formula, space group, case, method, remark, result, expt.
Nb2W2S7Se, Pm, -, PBE+D3(BJ), doubtful, electronic density of states near the Fermi level (within about 0.4 eV) 0.446 states/eV per atom, -
ZrTiSi2, Pmc21, "In substituting for Si (next to 2 Si, 3 Ti and 4 Zr), 1 in 16", MACE-MPA-0 (machine-learned potential), -, substitution energy 2.21 eV, -
ZrSn2S6, C2/m, -, r2SCAN+D3(BJ), -, V/N 23.1 Å³/atom, -
rutile-type cobalt fluoride, -, "substitutional iron impurity at the cobalt site, doped at 1 in 8, biaxially strained by -1.6% in the (001) plane", r2SCAN, -, calculated largest spacing between adjacent energy levels near the Fermi level 1.410 eV; calculated gap between the highest occupied and lowest unoccupied levels 0.081 eV, -
zinc oxide, -, "(10-10) slab, around 11 angstroms thick, outermost zinc swapped out for nickel", PBE, -, mean NN distance 1.939 Å; thickness excluding van der Waals radii 9.270 Å; substituent–host NN distance in the slab 1.825 Å, -
alpha-CsCl, Pm-3m, "(110) surface, 5.7 Å film", HSE06@PBE, -, calculated lowest direct bandgap 5.598 eV, bulk CsCl (Pm-3m): band gap = 8.3 eV
IrCu, R-3m, "(11-20) surface, 4.0 Å film", PBEsol, -, calculated band gap Eg 0.00 eV, -
tetragonal ordered Zr0.2Ti0.8N (001) surface, I4/m, thickness t = 8.7 Å, PET-OMAD-S (machine-learned potential), -, surface energy per unit area 1.29 J m-2, -